Fe3N (P6322), spins parallel / WC / maximum site-projected spin moment 1.860 μ_B; vs experimental value: Fe3N (P6322): ordered moment 2 μB (powder, for Fe, SQUID magnetometry)